Calculations on a neutral Hg vacancy (site 1 of 2) in ordered Mg₀.₅Hg₀.₅Se [P1] (32-atom cell, from the pure elements) with DFT-HSE06 yield an E_form of 1.71 eV.
Calculations on the (100) surface of Zn2SnSiAs4 [I-42m] (14.2 Å film) with DFT-HSE06 yield a calculated smallest valence-to-conduction band gap at the same k-point of 0.794 eV.
With MACE-MPA-0 (machine-learned potential), we obtain for In₄Ga₃Te₆Se [P1̄] a ΔH_f of -0.31 eV per atom.
With DFT-PBEsol, we obtain for L12 Fe₃Ga an electronic density of states near the Fermi level (within about 0.4 eV) of 0.686 states/eV per atom, a spin polarization around the Fermi energy of -12.80 % and a highest spin moment of any atom of 2.340 Bohr magnetons. In experiments on Fe3Ga (Fm-3m), the ordered moment is 1.5 μB (for Fe, 298 K, site A).
Calculations on the Ni₂Cu (110) surface [C2/c] (10.7 Å film) with DFT-PBEsol yield a magnetization M of 0.33 Bohr magnetons per atom.
Calculations on the TiPdZn₂ (110) surface [F4̄3m] (4.3 Å film) with rMS-RPBEl yield a workfunction of 4.24 eV.
Calculations on CsNaSb [I4/mmm] with optPBE-vdW yield a calculated E_g of 0.00 eV.
Calculations on Ti substituting for As in BaZrAs2O8 [P-3] (1 in 6) with DFT-r2SCAN yield an a of 5.404 Å, a c of 7.567 Å, a mean distance between the dopant and its 4 nearest neighbours of 1.806 Å and a volumetric strain based on volume per atom of 1.697 %.
With DFT-r2SCAN, we obtain for Al substituting for In (site 2 of 3) in Ba2AgZn3In4 [C222] (1 in 12) a ΔE_sub of 0.43 eV.
Calculations on W-site Cu in hexagonal WSi₂ [P6₂22] (1 in 9) with DFT-r2SCAN yield a ΔE_sub of 2.86 eV.
With PBEsol+DMFT, we obtain for a slab model of the (001) surface of PtCu₂ (about 11 Å thick, with Ni for the outermost Cu) a largest screened d-shell local moment in the paramagnetic phase of 0.887 Bohr magnetons and a max. d-shell μ_inst of 1.051 Bohr magnetons.
With DFT-HSE06, we obtain for a neutral Se vacancy (next to 4 Pb and 2 Sn) in Pb2SnSeTe2 [P1] (24-atom cell, from the pure elements) (remark: doubtful: it includes the strain energy of another functional's geometry) an E_form of 2.35 eV.
With r²SCAN+rVV10, we obtain for the (11-20) surface of GaPbIO6 [P312] (7.8 Å film) an ionization potential of 7.37 eV.
With MACE-MPA-0 (machine-learned potential), we obtain for ordered Cd₀.₈Zn₀.₂O [R3m] a ΔH_f of -1.19 eV per atom.
With DFT-HSE06, we obtain for the K₂Ag₂GeSe₄ (001) surface [Fddd] (10.7 Å film) a calculated smallest valence-to-conduction band gap at the same k-point of 2.710 eV.
With r²SCAN+D3(BJ), we obtain for rhombohedral BiI₃ a mean atomic volume of 43.6 Å³ per atom. Experiment gives it a volume of 42.23 Å³/atom (diffraction).
With DFT-HSE06, we obtain for MnGaAl [Amm2] an electronic density of states near the Fermi level (within about 0.4 eV) of 0.301 states/eV per atom, a spin polarization around the Fermi energy of -12.17 % and a highest spin moment of any atom of 3.171 Bohr magnetons.
With PBEsol+D3(BJ), we obtain for the Ga₃Al₂NP₄ (010) surface [Cm] (5.6 Å film) an ionization potential of 5.47 eV.
Calculations on O-site As in CsK₄CuO₂Se [P4/mmm] (1 in 8) with DFT-r2SCAN yield a net μ_spin per cell of 1 Bohr magnetons and a highest spin moment of any atom of 0.221 Bohr magnetons.
With r²SCAN+D3(BJ)-ATM, we obtain for Zr substituting for Ca in BaSrCa2Pt [P2/m] (1 in 12) a ΔE_sub of 1.28 eV.
With DFT-PBEsol, we obtain for the GaP (001) surface [P4₂/mnm] (5.8 Å film) an ionization potential of 5.30 eV. In experiments on GaP (F-43m), the ionisation energy is 5.86 eV.
Calculations on the Rb₂Cd₂SSe₂ (110) surface [C2/m] (12.2 Å film) with DFT-r2SCAN yield an ionization potential of 4.20 eV.
With OFR2, we obtain for Y₄IrSi₇ [Cmmm] (close pair) an electronic density of states near the Fermi level (within about 0.4 eV) of 0.428 states/eV per atom.
Calculations on Se-site Br in a sheet of NbWS₃Se (1 in 6) with DFT-r2SCAN yield an electronic density of states near the Fermi level (within about 0.4 eV) of 0.363 states/eV per atom.
Calculations on the BaAu₂InBi (100) surface [I4̄m2] (4.7 Å film) with HISS+SOC (remark: doubtful) yield an electronic density of states near the Fermi level (within about 0.2 eV) of 0.544 states/eV per atom.
Calculations on MoAl₄ [Cm] with DFT-r2SCAN yield a mean atomic volume of 15.8 Å³ per atom.
Calculations on the Mg₂RhAu (110) surface [P4/mmm] (9.1 Å film) with DFT-r2SCAN yield an electronic density of states near the Fermi level (within about 0.2 eV) of 0.377 states/eV per atom.
Calculations on Ti-site Mo in 1T-TiSe₂ (1 in 9) with DFT-HSE06 (remark: doubtful: it includes the strain energy of another functional's geometry) yield a ΔE_sub of 2.61 eV.
Calculations on a neutral Ga-on-Ir antisite in BaIrGa6 [P4/mmm] (32-atom cell) with DFT-PBEsol yield an electronic density of states near the Fermi level (within about 0.4 eV) of 0.338 states/eV per atom.
Calculations on the (110) surface of CoPt2Pd2 [I4/mmm] (7.6 Å film) with AM05 yield a magnetization M of 0.61 Bohr magnetons per atom.
With r²SCAN+D3(BJ), we obtain for Te-site P in tetradymite (Bi₂Te₂S) [R3̄m] (1 in 14) a ΔE_sub of 1.63 eV.
With DFT (LDA), we obtain for Te-site As (site 1 of 6) in TiMo₃S₂Te₆ [P3m1] (1 in 24) (remark: doubtful: it includes the strain energy of another functional's geometry) a ΔE_sub of 0.53 eV.